{"compound": "MgZnSeTe", "space_group": "R3m", "method": "DFT (PBEsol)", "static dielectric constant κ": 9.3}
{"compound": "ordered Al0.5Ga0.5P", "space_group": "Pmn2_1", "method": "DFT (PBEsol)", "static dielectric constant κ": 11.2}
{"compound": "ordered Ba0.5Ca0.5O", "space_group": "P6_3/mmc", "method": "r2SCAN+D3(BJ)-ATM", "static dielectric constant κ": 17.5}
{"compound": "Ba3SnS4", "space_group": "Pmm2", "system": "at 2 GPa", "method": "DFT (PBEsol)", "remark": "doubtful", "static dielectric constant κ": 18.9}
{"compound": "ordered CaS0.25Se0.75", "space_group": "Cmmm", "method": "DFT (PBEsol)", "static dielectric constant κ": 12.1}
{"compound": "CuAgGa2Br8", "space_group": "C2", "system": "at 1.5 GPa", "method": "r2SCAN meta-GGA", "static dielectric constant κ": 5.4}
{"compound": "Ca2OPo", "space_group": "P4/nmm", "method": "r2SCAN meta-GGA", "static dielectric constant κ": 14.0}
{"compound": "CaBi2S4", "space_group": "C2/m", "method": "r2SCAN meta-GGA", "static dielectric constant κ": 24.5}
{"compound": "ceria (CeO2)", "space_group": "Fm-3m", "system": "+4.5% shear strain between [001] and [110]", "method": "DFT (PBEsol)", "static dielectric constant κ": 27.9, "measured": "unstrained CeO2 (cubic, Fm-3m): static permittivity = 26"}
{"compound": "Ba3Zn3SbAs2H3", "space_group": "R3", "method": "DFT (PBEsol)", "remark": "doubtful", "static dielectric constant κ": 17.6}
{"compound": "InAl3As2Sb2", "space_group": "Pm", "method": "DFT (PBEsol)", "remark": "doubtful", "static dielectric constant κ": 13.9}
{"compound": "15R-ZnS", "system": "-4.5% uniaxial strain along [1-100]", "method": "DFT (PBEsol)", "static dielectric constant κ": 8.8, "measured": "unstrained ZnS (F-43m): static permittivity = 8.9 (300 K, oscillator fit to infrared reflectivity)"}
{"compound": "LaTe2", "space_group": "C2/m", "method": "DFT (PBEsol)", "remark": "doubtful", "static dielectric constant κ": 27.0}
{"compound": "monoclinic Cu2SiS3", "system": "+1.5% biaxial strain in the (001) plane", "method": "r2SCAN meta-GGA", "static dielectric constant κ": 9.8}
{"compound": "CsYTeSe", "space_group": "R3m", "system": "on the lattice of CsAcTeSe", "method": "r2SCAN meta-GGA", "static dielectric constant κ": 18.3}
{"compound": "RaInO6I", "space_group": "P312", "method": "r2SCAN+D3(BJ)-ATM", "static dielectric constant κ": 9.3}
{"compound": "hexagonal La2O3", "space_group": "P-3m1", "system": "+1.5% uniaxial strain along [1-100], other dimensions held", "method": "DFT (PBEsol)", "static dielectric constant κ": 28.9, "measured": "unstrained La2O3 (P-3m1): static permittivity = 30 (approximate value)"}
{"compound": "NaBeBi", "space_group": "P63/mmc", "method": "DFT (PBEsol)", "remark": "doubtful", "static dielectric constant κ": 17.5}
{"compound": "ordered Ga0.5Al0.5S", "space_group": "Pnma", "method": "DFT (PBEsol)", "static dielectric constant κ": 18.7}
{"compound": "BaCaZnTe3", "space_group": "Cmcm", "method": "DFT (PBEsol)", "static dielectric constant κ": 14.7}
{"compound": "ordered Cd0.5Zn0.5S", "space_group": "P3m1", "system": "+1% biaxial strain in the (0001) plane", "method": "DFT (PBEsol)", "static dielectric constant κ": 9.6}
{"compound": "SrScInSnO6", "space_group": "R3", "method": "DFT (PBEsol)", "static dielectric constant κ": 13.9}
{"compound": "AlPS3Se", "space_group": "P1", "system": "+1.6% biaxial strain in the (001) plane", "method": "DFT (PBEsol)", "static dielectric constant κ": 8.3}
{"compound": "normal spinel MgAl2O4", "method": "r2SCAN meta-GGA", "static dielectric constant κ": 7.9, "measured": "static permittivity = 8.4 (spinel, single crystal, 100 Hz to 100 kHz)"}